{"formula": "YCu18Sc17O36", "sg": "P-3m1", "xc": "r²SCANh", "density [g/cm³]": 4.63, "energy above competing phases [meV/atom]": 5}
{"formula": "Ti2MoZn", "sg": "Fm-3m", "xc": "r2SCAN", "formation energy [eV per atom]": -0.2}
{"formula": "Al2V2O7", "sg": "C2/c", "case": "neutral vanadium vacancy", "xc": "r²SCAN+U", "change of the net moment by a vacancy [μB]": -5}
{"formula": "As2Te2Se", "sg": "R-3m", "xc": "optB86b-vdW", "formation energy [eV per atom]": -0.1}
{"formula": "MoNiP8", "sg": "P-31c", "xc": "r2SCAN", "volume [Å³ per atom]": 15, "experiment": "volume = 14.63 Å³/atom (diffraction)"}
{"formula": "Mg2SnGeP4", "sg": "I-4", "xc": "QSGW with the vertex", "band gap by QSGW with the vertex [eV]": 2.58, "least direct gap by QSGW with the vertex [eV]": 2.58}
{"formula": "BaMo(PO4)2", "sg": "C2/m", "xc": "HSE06", "calculated band gap [eV]": 2.0}
{"formula": "TiPdAl", "sg": "P63/mmc", "xc": "r²SCAN+rVV10", "elongation of the equilibrium shape": 1, "flatness of the equilibrium shape": 1.25, "mean surface energy of the equilibrium shape [J/m²]": 1.958, "formation energy of a 5 nm particle [eV per atom]": -0.449, "sphericity of the equilibrium shape": 0.94}
{"formula": "BaSrAuSi3", "sg": "Fmmm", "case": "(010) surface", "xc": "r2SCAN", "work function [eV]": 1.9}
{"formula": "KAg2Te2", "sg": "P21/m", "case": "(012) surface", "xc": "r²SCAN+rVV10", "surface energy [J/m²]": 0.4}
{"formula": "tetragonal zircon BiVO4", "xc": "G0W0 with spin-orbit coupling", "calculated band gap [eV]": 4.0}
{"formula": "Nb3Te", "sg": "Pm-3n", "xc": "HSE06 with spin-orbit coupling", "narrowing of HSE06's band gap by spin-orbit coupling [eV]": 0.00}
{"formula": "Sr3Nb2O8", "sg": "R-3m", "case": "gap: G0W0, wavelength: 589, thickness: 500", "xc": "G0W0@r²SCAN", "calculated band gap by G0W0 to which the spectrum is moved [eV]": 6.47}
{"formula": "HoBiTe3", "sg": "R3m", "xc": "r²SCAN+rVV10", "remark": "4f moments left out", "net magnetic moment [μB per atom]": 0.0}
{"formula": "Ba15Cu8SnO24", "sg": "C2", "xc": "r²SCAN+U", "largest atomic moment [μB]": 0.51, "magnetisation [T]": 0.00}
{"formula": "PrGa2Al2", "sg": "I4/mmm", "case": "(103) surface", "xc": "r2SCAN", "work function [eV]": 4.0}